Computed values

LaCuMgS3 in No. 63 by DFT (r2SCAN) -> volume 19.3 Å³ per atom
PbCdTeO6 in No. 163 by DFT (r2SCAN) -> D_calc 7.48 g cm⁻³, cohesive energy 3.69 eV atom⁻¹
K3TlNbO3F3 in No. 107 by r²SCAN+rVV10 -> volume 17.2 Å³ per atom
Ta5V16S40 in No. 10 by DFT (r2SCAN) -> total magnetic moment per atom 0.31 μB/atom
Gd2RhAg in No. 123 by DFT (r2SCAN) (remark: the magnetic order is undecided) -> total magnetic moment per atom 0.00 μB/atom
LaAg2AlS4 in No. 23 by DFT (r2SCAN) -> D_calc 4.89 g cm⁻³, ΔE vs. competing phases 58 meV/atom, cohesive energy 4.36 eV atom⁻¹
Tl2CdO2 in No. 166, elements: metals by DFT (r2SCAN) -> formation energy E_f of the most favorable swap defect between two different elements 1.79 eV
Ac2CoHfO6 in P21/c by r²SCAN+U -> volume 13.8 Å³ per atom
Bi11PtTa3MoO28 in No. 1 by DFT (r2SCAN) -> volume 14.8 Å³ per atom
ScZr2V3N3(0 0 1) surface in No. 129 by DFT (r2SCAN) -> γ_surf 1.43 J/m^2
PdPtGe in No. 119 by DFT (r2SCAN) -> formation energy -0.46 eV atom⁻¹
Mn3N(0 1 0) surface in No. 65 by DFT (r2SCAN) -> γ_surf 0.91 J/m^2
ZrNbGa4 in Cmcm, (001) surface by RPBE -> *OH adsorption energy ΔE from RPBE -0.75 eV
Tl2Mg12Cd4InAlSe18 in No. 6 by DFT (r2SCAN) -> bulk elastic modulus 45 GPa
CrB-type HfPt by DFT (r2SCAN) -> volume 18.6 Å³ per atom; vs observed: HfPt (Pm-3m): volume = 16.85 Å³/atom (diffraction)
RaBaCuScO3Te(0 0 1) surface in No. 129 by r²SCAN+rVV10 -> E_vac − E_VBM (semilocal DFT) 1.67 eV, electron affinity χ from a semilocal functional 0.24 eV
Au4Bi2Sb3 in P63/mmc by r²SCAN+D4 -> elastic shear modulus 18 GPa, E-modulus 51 GPa
TmLuO2(O2) in No. 10 by hybrid DFT (HSE06) (remark: 4f levels left out) -> calculated minimum direct band gap 5.96 eV
Zr10Pb3B16 in No. 156 by DFT (r2SCAN) -> formation energy -0.90 eV atom⁻¹
Bi2In13Se21 in No. 148 by DFT (r2SCAN) -> volume 30.2 Å³ per atom
Sc3Hf6Co8 in No. 10 by DFT (r2SCAN) -> formation energy -0.33 eV atom⁻¹
Pb7Hf3O20 in No. 13 by DFT (r2SCAN) -> total magnetic moment per atom 0.00 μB/atom
Sr4GeTe2(1 0 3) surface in No. 122 by r²SCAN+rVV10 (remark: may be polar) -> γ_surf 0.66 J/m^2
Lu2CdSe4 in No. 62 by r²SCAN+rVV10 -> D_calc 6.92 g cm⁻³, ΔE vs. competing phases 35 meV/atom, cohesive energy 4.72 eV atom⁻¹; vs observed: Lu2CdSe4 (spinel, Fd-3m): density = 6.76 g/cm³ (X-ray density)